DFT results

## WTe2, P substituting for Te in a sheet, 1 in 24
DFT-PBE results
remark: doubtful: the moment doesn't fit the electron count, so bands are partly filled on this k-mesh
total spin moment m_s of the cell: 0.847 μB
max. atomic spin moment m_s: 0.233 μB

## beta-trisilicon tetranitride
DFT-PBE results
remark: doubtful: it includes the strain energy of another functional's geometry
ΔH_f: -1.10 eV per atom
experimental value: formation enthalpy = -828 kJ/mol (powder, 298.15 K, fluorine combustion calorimetry)

## IrPtSi2, (100) thin film, ~7 Å thick, indexed on the ordered crystal's axes
DFT (LDA) results
average DOS within approximately ±0.2 eV of the Fermi level: 0.473 states/eV per atom

## Mg2Zn3S3Se2 (R3m)
DFT-PBEsol results
B_0: 63 GPa

## PbGa2GeTe2 (C2/m), sheet, 1 layer
r²SCAN+D3(BJ) results
ionization potential (IP): 4.47 eV

## orthorhombic germanium(II) sulfide
rev-vdW-DF2 results
calculated largest gap near E_F: 1.112 eV
calculated gap between the highest occupied and lowest unoccupied levels: 1.112 eV
experimental value: band gap = 1.6 eV

## zinc-blende gallium(III) antimonide(110) (F-43m), 8.6 Å thick layer
DFT (r2SCAN) results
EA: 3.99 eV
experimental value: electron affinity = 4.06 eV (single crystal, (110) face, photoelectric threshold minus gap)

## CoNiSi4 (C2/m)
DFT-PBE results
average DOS within approximately ±0.4 eV of the Fermi level: 0.196 states/eV per atom

## fcc palladium(111), 17.9 Å thick layer
DFT (r2SCAN) results
average DOS within approximately ±0.2 eV of the Fermi level: 1.987 states/eV per atom

## NaLiSe (F-43m)
DFT-PBEsol results
directionally averaged hole effective mass (harmonic mean): 0.682 m₀

## TiMoSe4 (Pmma), nanosheet, thickness 1 layer
PBE+D2 results
average DOS within approximately ±0.2 eV of the Fermi level: 0.540 states/eV per atom

## cubic K2SiF6 (Fm-3m)
DFT-PBEsol results
atomic volume: 14.7 A^3/atom
experimental value: volume = 14.95 Å³/atom (298 K, diffraction)

## K2NiF4-type Sr2CrO4(001), 12.7 Å thick layer
DFT-PBE results
⟨d_NN⟩: 2.119 Å
vertical distance between the film's topmost and bottommost nuclei: 10.34 Å
minimum atomic pair distance r_min: 1.904 Å

## Si6Ge3CSn2 (P1)
DFT-PBEsol results
atomic volume: 20.5 A^3/atom

## Si3Ge2Sn (P3m1), Mg substitutional on Sn (Mg_Sn), substituted fraction x = 1/4
DFT (r2SCAN) results
a-axis lattice constant: 3.986 Å
lattice constant c: 10.05 Å
⟨d⟩ from the doped site to its 4 NNs: 2.575 Å
relative change in volume per atom: -0.686 %

## Zn3CdS3Se (Amm2)
MACE-MPA-0 (machine-learned potential) results
G_H: 24.89 GPa
VRH Young's modulus: 65.40 GPa
Γ-point frequency of the computational cell's topmost phonon branch: 292.1 cm⁻¹
alloy formation enthalpy from the Amm2 parent compounds Zn4S3Se and Cd4S3Se: 34.04 meV/atom
Voigt-Reuss-Hill Poisson ratio ν_VRH: 0.314
polycrystalline longitudinal elastic wave velocity v_l: 4.534 km/s